Within rVV10, LiHgBr3 (space group C2/m) is found to have a mean atomic volume of 29.2 Å^3/atom. Li$_{2}$HgI$_{4}$ (space group I-42m) (pressurized to 0.5 GPa) was studied in PET-MAD-S 1.6 (machine-learned potential), where its mean atomic volume equals 35.5 Å^3/atom. Mg4CdTe5 (space group I-4m2) was studied in TM, where its mean atomic volume equals 33.4 Å^3/atom. CoNiAgIr (space group Pmm2) (uniaxial strain ∥ [010]: +0.5%) was studied in PBEsol, where its mean atomic volume equals 13.2 Å^3/atom. Experimentally, unstrained SnO2 (P42/mnm) has a volume of 11.92 Å³/atom (diffraction). Within MACE-MPA-0 (machine-learned potential), rutile SnO$_{2}$ (space group P4$_{2}$/mnm) (uniaxial strain ∥ [001]: -2%) is found to have a mean atomic volume of 12.5 Å^3/atom. Mo$_{2}$SeTe$_{3}$ (space group Pm) (uniaxial strain ∥ [100]: -3%) was studied in r²SCAN+D3(BJ), where its mean atomic volume equals 24.8 Å^3/atom. HfWSn (space group I4/mmm) was studied in BLYP, where its mean atomic volume equals 22.0 Å^3/atom. Within HSE06+D3, BSeCl (space group Amm2) (uniaxial strain ∥ [010]: +2%) is found to have a mean atomic volume of 26.8 Å^3/atom. Within HSE06, PbB$_{2}$HfSe$_{6}$ (space group R-3) is found to have a mean atomic volume of 25.3 Å^3/atom. When Tl3AsSe3 (R3m) is measured, the volume is 28.50 Å³/atom (diffraction). Within PET-OMAD-S (machine-learned potential), Tl3AsSe3 (space group R3m) is found to have a mean atomic volume of 27.8 Å^3/atom. Within GFN1-xTB (tight binding), In$_{2}$B$_{6}$N$_{5}$P$_{3}$ (space group P3m1) is found to have a mean atomic volume of 10.7 Å^3/atom. Within PBEsol, OsRu$_{3}$Se$_{8}$ (space group R-3) is found to have a mean atomic volume of 17.3 Å^3/atom.